{"formula": "Ti3Co3Ge2Si", "sg": "P3, no. 143", "xc": "DFT (PBEsol)", "density of states within about 0.4 eV of the Fermi energy [states/eV per atom]": 0.745}
{"formula": "GeSi2N4", "sg": "Imma, no. 74", "case": "Se at the N position (SeN) (next to 1 Ge and 3 Si), substituted fraction x = 1/16", "xc": "DFT (PBEsol)", "lattice parameter a [angstrom]": 5.695, "lattice constant b [angstrom]": 5.717, "c [angstrom]": 8.108, "average bond length at the dopant site (4 nearest neighbors) [angstrom]": 2.299, "volume change per atom [%]": 6.564}
{"formula": "HfWO4", "sg": "Pc, no. 7", "xc": "DFT (PBEsol)", "formation enthalpy [eV atom⁻¹]": -2.65}
{"formula": "Si6SnGe5", "sg": "P31m, no. 157", "xc": "GFN1-xTB (tight binding)", "VRH shear modulus G [GPa]": 36.26, "Young's modulus (Voigt–Reuss–Hill average) [GPa]": 94.05, "maximum zone-centre vibrational frequency of the computational cell [1/cm]": 396.5, "formation energy referenced to the P-6m2 phases of SiGe and SiSn [meV per atom]": -58.54, "Poisson's ratio (Voigt–Reuss–Hill average)": 0.297, "empirical Vickers hardness estimate [GPa]": 5.475}
{"formula": "tungsten sulfide selenide", "sg": "C2/m, no. 12", "case": "neutral antisite S on the Se sublattice (SSe) (site 1 of 2), periodic cell with 24 atoms", "measured": "WSeS (P3m1): optical gap = 1.9 eV (film, 1 layer, 0 K, photoluminescence)", "xc": "HSE06@PBE", "calculated widest band gap in the vicinity of the Fermi level [eV]": 1.370, "calculated highest occupied to lowest unoccupied eigenvalue gap [eV]": 1.370}
{"formula": "scheelite-type hafnium germanate(001) surface", "case": "t_film = 8.0 Å", "xc": "HSE06@PBE", "electron affinity [eV]": 3.55}
{"formula": "Ag2SnTe3", "sg": "Imm2", "xc": "SevenNet-0 (machine-learned potential)", "bulk elastic modulus [GPa]": 31}
{"formula": "schiavinatoite (BNbO4)", "case": "neutral vacant Nb site (VNb), 36-site supercell, all Δμ = 0 relative to the elemental phases", "xc": "r2SCAN meta-GGA", "remark": "doubtful: it includes the strain energy of another functional's geometry", "defect formation enthalpy ΔH_f [eV]": 18.64}